compound & symmetry & system & experiment & functional & remark & result \\
\hline
cubic perovskite CaSnO3 & Pm-3m & - & volume 10.97 Å³/atom (diffraction) & WC & - & mean atomic volume 13.3 A^3/atom \\
grattarolaite (Fe3PO7) & R3m & -2.4% biaxial strain in the (0001) plane & - & PBE & not the ground state & net magnetic moment μ 1.36 Bohr magnetons per atom \\
Ca2LaCP & P4mm & - & - & r2SCAN & - & mean atomic volume 25.6 A^3/atom \\
C40 CrSi2 & P6222 & - & C33 385.2 GPa (single crystal), C44 149.1 GPa (single crystal), Poisson's ratio 0.18, Debye temperature 793 K (single crystal, from elastic constants, from the single-crystal elastic constants of Nakamura) & PW91 & - & single-crystal elastic constant C33 401.5 GPa; single-crystal elastic constant C44 150.8 GPa; ν$_{VRH}$ 0.189; v$_L$ (polycrystal) 8.919 km/s; transverse acoustic velocity v$_T$ in polycrystalline form 5.523 km/s; elastic-constant Debye temperature T$_D$ 793.0 K \\